crystal & space group & case & experimental value & method & bulk elastic modulus [GPa] \\
\hline
Y$_3$Ge & Pnma, #62 & NSP calculation & - & r²SCAN & 55 \\
Cs$_2$HgSe$_2$ & Pbam, #55 & - & - & r2SCAN+rVV10 & 16 \\
Cr$_3$GeN & P$\bar{4}$2$_1$m, #113 & - & - & r²SCAN & 126 \\
Ca$_2$ZrSi$_4$O$_{12}$ & P2$_1$/m, #11 & - & - & r²SCAN & 93 \\
RbSrBO$_3$ & P2$_1$3, #198 & - & - & r²SCAN & 34 \\
Fe2GaSi & P4/mmm & - & - & r²SCAN & 235 \\
Au$_2$TiAl & Pmmn, #59 & - & - & r²SCAN & 155 \\
Th$_2$OsSn & P2$_1$/m, #11 & - & - & r2SCAN+rVV10 & 87 \\
Co$_3$Os & P$\bar{6}$m2, #187 & - & - & r²SCAN & 259 \\
CaMn6GaGe5 & P-6m2 & - & - & r²SCAN & 67 \\
calcium titanate-type MgAl$_2$O$_4$ & - & - & bulk modulus = 219 GPa (powder, synchrotron X-ray diffraction in a diamond anvil cell) & r²SCAN & 218 \\
BaGe$_2$O$_5$ & Cmce, #64 & - & - & r2SCAN+rVV10 & 122 \\
CaLaMgTaO$_6$ & Pc, #7 & - & - & r²SCAN & 154 \\
Na$_4$Mn$_2$O$_5$ & Fddd, #70 & - & - & r²SCAN & 90 \\
Sc$_2$GeO$_2$ & I4/mmm, #139 & - & - & r²SCAN & 83 \\
gibbsite Al(OH)3 & P21/c & - & Al(OH)3 (phase not stated): bulk modulus = 49 GPa & r2SCAN+rVV10 & 64 \\
LaCoNiAs$_2$ & P4/nmm, #129 & - & - & r²SCAN & 130 \\
ReCo$_2$ & Fd$\bar{3}$m, #227 & - & - & r²SCAN & 295 \\
Gd2CoAl4Sn2 & I4/mmm & - & - & r²SCAN & 86 \\
CsBaBr$_3$ & R3c, #161 & - & - & r2SCAN+rVV10 & 15 \\
HgZnSeS & R3m, #160 & - & - & r2SCAN+rVV10 & 65 \\
Cs$_2$MoS$_4$ & Pnma, #62 & - & - & r2SCAN+rVV10 & 17 \\
Hf5Sn3 & P63/mcm & - & - & r²SCAN & 122 \\
LiIn$_3$As$_2$S$_2$ & P$\bar{4}$m2, #115 & - & - & r2SCAN+rVV10 & 49 \\
ZrNiSb & Pnma, #62 & - & - & LDA & 161 \\
Al$_4$HfO$_8$ & C2/m, #12 & - & - & r²SCAN & 180 \\
ZrCoGa & P$\bar{6}$2m, #189 & - & - & r²SCAN & 144 \\
nickelskutterudite (NiAs$_3$) & Im$\bar{3}$, #204 & - & - & r2SCAN+rVV10 & 108 \\
Nb2AlB6 & P6/mmm & - & - & r²SCAN & 247 \\
Sr$_2$(CN$_2$)Br$_2$ & C2/m, #12 & - & - & r²SCAN & 41 \\
CaCdTe2 & I-42d & - & - & r2SCAN+rVV10 & 33 \\
SrLaMnSbO$_6$ & P2$_1$, #4 & - & - & r²SCAN & 144 \\